First-principles data

We ran GGA-PBE on a (11-20)-oriented HfSiC2 surface (R3m, #160) (4.9 Å thick film) (remark: doubtful: it includes the strain energy of another functional's geometry) and found that its specific surface energy is 1.8 J m⁻².
When ordered AlP0.75Sb0.25 (Cm, #8) is calculated with PBE0@PBE, the computed maximum bandgap in the neighbourhood of the Fermi energy is 1.964 eV and the computed E_LUMO − E_HOMO is 1.964 eV.
We ran GGA-PBE on the neutral point defect V_La in La2O3 (lanthanum sesquioxide) (P6/mmm, #191) (oxygen-rich, 30 atoms/cell) (remark: doubtful) and found that its energy of formation is 2.1 eV.
When ordered SnS1.5Te0.5 (R-3m, #166) is calculated with LDA, the volume is 25 Å³ per atom.
When the (100) surface of AlPS4 (aluminium thiophosphate) (I-4, #82) (11.1 Å thick film) is calculated with LDA, the conduction band minimum below the vacuum level is 4.8 eV.
We ran GGA-PBE on MgZnSe2 (P63mc) and found that its unit-cell edge length a is 4.148 Å, its c is 13.56 Å, its D_calc is 4.071 g cm⁻³, its mean distance to the closest neighbouring atom is 2.512 Å and its shortest nearest-neighbor distance is 2.485 Å.
We ran r²SCAN on ordered PbS0.5Te0.25Se0.25 (Fmm2, #42) and found that its D_calc is 7.552 g cm⁻³, its mean distance to the closest neighbouring atom is 2.935 Å, its unit-cell edge length a is 8.733 Å, its cell length b is 12.32 Å, its c is 8.988 Å and its mean Te–neighbor distance (6 nearest neighbors) is 3.158 Å.
When the point defect Zn_Al in In3Al3SbP2As3 (P31m, #157) (1 out of 9) is calculated with GGA-PBE, the computed maximum bandgap in the neighbourhood of the Fermi energy is 0.738 eV and the computed E_LUMO − E_HOMO is 0.000 eV.
We ran PET-MAD-S 1.6 (machine-learned potential) on the (101) surface of KInTe2 (I4/mcm) (11.3 Å film) and found that its specific surface energy is 0.4 J m⁻².
We ran r2SCAN+D3(BJ) on a sheet of MgCd2Cl6 (P-31m) (1 layer) and found that its electron band mass is 0.50 mₑ.
When a (110)-oriented TiAg surface (P4/nmm, #129) (6.0 Å thick film) is calculated with LDA, the electronic density of states near the Fermi level (within about 0.2 eV) is 1.213 states/eV per atom.
We ran LDA on NaSnP (P63mc) and found that its unit-cell edge length a is 3.835 Å, its c is 11.38 Å, its D_calc is 3.955 g cm⁻³, its mean distance to the closest neighbouring atom is 2.685 Å and its shortest nearest-neighbor distance is 2.577 Å. In the lab, it shows a = 3.882, c = 11.68 Å (298 K, powder XRD).